With RPBE, we obtain for BaVO2S (P4/mmm) a calculated bandgap energy of 0.00 eV. Calculations on NaTl-type NaIn with DFT (LDA) yield a mean atomic volume of 22.8 Å^3/atom. Measurements on NaIn (Fd-3m) find a volume of 24.63 Å³/atom (diffraction). Calculations on Cu₂SnGeO₆ (R3) with SevenNet-l3i5 (machine-learned potential) yield a heat of formation of -1.08 eV/atom. Calculations on AlSiGeNbO₈ (I4̄m2) with optB88-vdW yield a conduction-band effective mass of 1.69 m0. Calculations on wurtzite aluminum nitride (P6₃mc) (biaxial ε∥ = +3%, (0001) plane) with GW (G₀W₀@LDA) yield a calculated minimum direct band gap of 5.224 eV. In experiments on unstrained AlN (wurtzite, P63mc), the band gap is 6.2 eV (300 K, direct). Calculations on Cd₅STe₄ (R3m) (-0.8% [112̄0] uniaxial strain) with DFT-PBEsol yield a mean ε_trans of 0.272 %. With PET-MAD-S 1.6 (machine-learned potential), we obtain for YSc₂In₂N₅ (R3m) (biaxial ε∥ = -3%, (0001) plane) a strain energy of 30.98 meV per atom and a direction-averaged in-plane stress σip (positive for tension) of -14.03 GPa. Calculations on GeSnO₄ (P312) with MACE-MPA-0+D3(BJ) (machine-learned potential) yield a heat of formation of -1.61 eV/atom. Calculations on CaSrSn₂O₆ (P4/mmm) (at p = 1.5 GPa) with DFT-PBEsol yield a unit-cell parameter a of 4.027 Å, a length of lattice vector c of 8.052 Å, a crystal density of 5.865 g cm⁻³, a nearest-neighbor distance averaged over all atoms of 2.175 Å, a smallest first-neighbour distance of strontium of 2.847 Å and a longest Sr bond length in the first coordination shell of 2.871 Å. Calculations on a sheet of PbZnTe2 with PET-MAD-S 1.6 (machine-learned potential) yield a softest optical mode frequency at q = 0 (negative if unstable) of 22.19 1/cm. With MEAM (force field), we obtain for CoPd (P6̄m2) (-2.4% [112̄0] uniaxial strain) a strain energy of 5.095 meV per atom and a longitudinal stress in uniaxial tension (+) or compression (−) of -5.458 GPa. Calculations on Zn₂HfTiO₆ (C2/m) with DFT-PBE yield a mean bond length between the Hf site and its 6 nearest neighbours of 2.095 Å. With DFT-PBE, we obtain for NbCr₂TiP₄ (Pm) (at p = 6 GPa) a density of electronic states g(E) within roughly 0.2 eV on either side of the Fermi level of 0.519 states/eV per atom, a near-EF spin polarization of 8.96 % and a largest on-site spin moment of 2.462 μ_B. Calculations on SnSiO₄ (Cmmm) (-1% [100] uniaxial strain) with DFT-PBE (remark: without LO-TO splitting) yield a maximum zone-center phonon frequency (no LO-TO splitting) of 811 1/cm. Calculations on In₃GaSe₄ (P3m1) with DFT (LDA) yield an elastic constant C33 of 36.54 GPa and an elastic constant C44 of 7.95 GPa. Calculations on Zn₈S₅Se₃ (P3m1) with Stillinger-Weber (force field) yield a softest optical mode frequency at q = 0 (negative if unstable) of 29.12 1/cm. With DFT-PBE, we obtain for TaNb3N4 (Pmm2) a conduction-band effective mass of 0.48 m0. With CHGNet 0.3.0 (machine-learned potential), we obtain for ZnB₂CSi (Pmn2₁) (-1.2% [100] uniaxial strain) a mean atomic volume of 13.0 Å^3/atom. With DFT-r2SCAN, we obtain for Ta4Co6RhCu (Cm) (at 1.5 GPa) a net magnetization of 0.72 Bohr magnetons per atom. Calculations on MoCrSb₄ (P2/m) with PET-OMat-S (machine-learned potential) yield a heat of formation of 0.16 eV/atom. Calculations on ScGaO₃ (P6₃/mmc) (biaxial ε∥ = +1%, (0001) plane) with DFT-PBEsol yield a calculated minimum direct band gap of 2.992 eV. Calculations on gadolinium(III) oxide (Gd₂O₃) (P4̄m2) with DFT-r2SCAN yield a mean atomic volume of 16.3 Å^3/atom. Experimentally, Gd2O3 (Ia-3) has a volume of 15.70 Å³/atom (diffraction). With DFT-PBEsol, we obtain for TaNbCN (Pmm2) (biaxial ε∥ = +2.4%, (010) plane) a longest N bond length in the first coordination shell of 2.321 Å and an ε⊥ (normal to the (010) plane) of -1.290 %. With DFT-PBEsol, we obtain for CoGe2 (Cmce) (at 8 GPa) a mean atomic volume of 13.4 Å^3/atom. With LDA (VWN), we obtain for Hf₃ZrTi₂N₆ (P1̄) (biaxial ε∥ = +1.6%, (001) plane) a density of electronic states g(E) within roughly 0.4 eV on either side of the Fermi level of 0.379 states/eV per atom. With DFT-r2SCAN, we obtain for Cd₂MnO₄ (Fmmm) (at p = 7.5 GPa) a net magnetization of 0.00 Bohr magnetons per atom. With PET-MAD-S 1.6 (machine-learned potential), we obtain for PbAlGeH (P3m1) (remark: doubtful: it relaxed to a cell whose proportions differ from the given one's by over 8%) a mean atomic volume of 19.9 Å^3/atom. With GFN1-xTB (tight binding), we obtain for WMoS₄ (P6̄m2) (biaxial ε∥ = +2%, (0001) plane) a calculated minimum direct band gap of 0.913 eV. In the lab, unstrained WMoS4 (alloy, P63/mmc) shows a smallest direct gap of 1.85 eV (photoluminescence). With DFT-PBE, we obtain for yttrium sesquichloride (Y₂Cl₃) (C2/m) (biaxial ε∥ = +3.6%, (001) plane) (remark: doubtful) a hole effective mass (harmonic mean over directions) of 2.657 m0. Calculations on strontium titanium oxide (SrTiO₃) (Pm3̄m) (using the SrZrO₃ cell parameters) with PET-MAD-S 1.6 (machine-learned potential) yield a vL (polycrystal) of 6.369 km/s, a transverse sound velocity vt of the polycrystalline aggregate of 4.070 km/s and a Debye temperature from elastic constants of 549.5 K. In the lab, unstrained SrTiO3 (I4/mcm) shows a Debye temperature of 495 K (single crystal, calorimetric, relaxation calorimetry). In the lab, unstrained SrTiO3 (perovskite, cubic, Pm-3m) shows a longitudinal speed of sound of 8.029 km/s (298 K, Hill average of single-crystal constants, ultrasonic pulse) and a transverse speed of sound of 4.778 km/s (298 K, Hill average of single-crystal constants, ultrasonic pulse). Calculations on BiGaO₃ (R3c) (biaxial ε∥ = -1.5%, (0001) plane) with DFT-PBEsol yield a conduction-band effective mass of 0.58 m0. Calculations on RuNiSi₂ (P2₁) (biaxial ε∥ = -1.2%, (001) plane) with PET-OMat-S+D3(BJ) (machine-learned potential) yield a mean atomic volume of 11.7 Å^3/atom.